{"compound": "Sr3Ni4Ge4", "space_group": "No. 217", "method": "DFT (r2SCAN)", "net magnetic moment μ [Bohr magnetons per atom]": 0.17}
{"compound": "TlIrF6", "space_group": "No. 148", "method": "DFT (r2SCAN)", "Vzz(Tl) [×10²¹ V/m²]": 2.71, "thallium electric field gradient (EFG) asymmetry parameter": 0.98, "Vzz(F) [×10²¹ V/m²]": 17.8, "fluorine electric field gradient (EFG) asymmetry parameter": 0.48}
{"compound": "CsSbClF3", "space_group": "I-42m", "method": "DFT (r2SCAN)", "Cl 3p orbital occupancy per atom": 5.6, "mean energy of the filled chlorine 3p states measured from the valence band edge [eV]": -1.52, "F 2p orbital occupancy per atom": 5.6, "mean energy of the filled fluorine 2p states measured from the valence band edge [eV]": -3.98}
{"compound": "K2PO3F (potassium monofluorophosphate)", "space_group": "No. 62", "method": "DFT (r2SCAN)", "me* [m0]": 0.54}
{"compound": "CrPd4PtP", "space_group": "No. 123", "method": "DFT (r2SCAN)", "σ_abs/V for a small spherical nanoparticle in water at λ = 400–700 nm [μm²/μm³]": 14, "σ_abs/V for a small spherical nanoparticle in water at λ = 700–1350 nm [μm²/μm³]": 4.8}
{"compound": "Sc3Co8Al", "space_group": "No. 160", "method": "r²SCAN+SOC", "magnetic anisotropy energy density [MJ/m³]": 0.23, "MAE [meV per magnetic atom]": 0.029, "anisotropy field [T]": 0.77, "magnetic hardness parameter κ": 0.71, "theoretical maximum energy product [kJ/m³]": 118, "spin magnetization μ₀M [T]": 0.77}
{"compound": "C8H5FeNO2S", "space_group": "No. 2", "method": "r²SCAN+rVV10", "effective mass mn* for electrons 8° away from the a axis [m0]": 5.7, "effective electron mass at 19° to the [011] direction [m0]": 14, "effective electron mass at 18° to the [01−1] direction [m0]": 26}
{"compound": "SnV4Te8", "space_group": "No. 216", "method": "r²SCAN+rVV10", "Vzz(V) [×10²¹ V/m²]": -2.93, "vanadium electric field gradient (EFG) asymmetry parameter": 0.77, "absolute value of eQV_zz/h at the vanadium nucleus [MHz]": 3.68, "highest V NQR frequency [MHz]": 0.738}
{"compound": "Rb2NiOs3O12", "space_group": "No. 5", "method": "hybrid DFT (HSE06)", "calculated min. direct gap [eV]": 0.70}
{"compound": "Cs3Bi2", "space_group": "No. 15", "method": "r²SCAN+rVV10", "average volume per atom [A^3/atom]": 50.6, "measured": "volume 50.91 Å³/atom (293 K, diffraction)"}
{"compound": "VRh4Zn2In", "space_group": "No. 123", "method": "DFT (r2SCAN)", "average Bader charge of V [e]": 1.29, "average Bader charge of Rh [e]": -0.69, "average Bader charge of Zn [e]": 0.40, "average Bader charge of In [e]": 0.69}
{"compound": "Ca2TiO4", "space_group": "No. 62", "method": "DFT (r2SCAN)", "band-gap shift per unit pressure [meV/GPa]": 21.8, "calculated volume deformation potential of the band gap aV [eV]": -1.93, "calculated V(∂Eg^dir/∂V) [eV]": -1.96, "K [GPa]": 88.5}
{"compound": "LiAc2NbO6", "space_group": "No. 14", "method": "DFT (r2SCAN)", "average volume per atom [A^3/atom]": 13.4}
{"compound": "NaInGeSe4", "space_group": "I-4", "method": "r²SCAN+rVV10 shifted to the HSE06 gap", "zero-frequency electronic refractive index": 2.47, "high-frequency dielectric constant": 6.10, "refractive index at a wavelength of 589 nm": 2.67, "birefringence Δn at long wavelengths": 0.144, "birefringence at 589 nm": 0.153, "absorption threshold for vertical transitions at α = 1 μm⁻¹ [eV]": 2.81}
{"compound": "K3Mg(CO3)(PO4)", "space_group": "No. 59", "method": "DFT (r2SCAN)", "hole effective mass along a [m0]": 4.8, "hole effective mass along c [m0]": 6.9, "b-axis hole mass mh,b [m0]": 20}
{"compound": "Ca2HfH8", "space_group": "No. 44", "method": "DFT (r2SCAN)", "Vzz(Ca) [×10²¹ V/m²]": -2.01, "calcium electric field gradient (EFG) asymmetry parameter": 0.59, "absolute value of eQV_zz/h at the calcium nucleus [MHz]": 1.98, "highest Ca NQR frequency [MHz]": 0.409, "Vzz(Hf) [×10²¹ V/m²]": 28.9, "hafnium electric field gradient (EFG) asymmetry parameter": 0.18}
{"compound": "YCu3Ti4O12", "space_group": "No. 204", "method": "r²SCAN+U", "formation enthalpy [eV atom⁻¹]": -2.67}
{"compound": "In8GaSn5", "space_group": "No. 82", "system": "Mössbauer hyperfine parameters of 119Sn", "method": "DFT (r2SCAN)", "average isomer shift relative to CaSnO3 or SnO2 [mm/s]": 2.64}
{"compound": "CoCrO4 (cobalt chromate)", "space_group": "No. 63", "method": "r²SCAN+U", "average Bader charge of Co [e]": 1.52, "average Bader charge of Cr [e]": 2.20, "average Bader charge of O [e]": -0.93}
{"compound": "Na2LiTlCl6", "space_group": "R3", "method": "r²SCAN+rVV10", "calculated min. direct gap [eV]": 3.08, "calculated band-gap energy (incl. SOC) [eV]": 3.03}
{"compound": "Rb2Ge2Se5", "space_group": "C2/c", "method": "r²SCAN+rVV10", "average Bader volume of Rb [Å3]": 29.3, "average Bader volume of Ge [Å3]": 15.5, "average Bader volume of Se [Å3]": 39.9}
{"compound": "BaCu3GaS4", "space_group": "No. 154", "method": "DFT (r2SCAN)", "absolute value of eQV_zz/h at the gallium nucleus [MHz]": 11.7, "highest Ga NQR frequency [MHz]": 6.35}
{"compound": "HgN2F2", "space_group": "C2/m", "method": "r²SCAN+rVV10", "calculated Eg^dir (with SOC) [eV]": 2.26}
{"compound": "Y6GeSe4", "space_group": "No. 63", "method": "r²SCAN+rVV10", "formation enthalpy [eV atom⁻¹]": -1.71}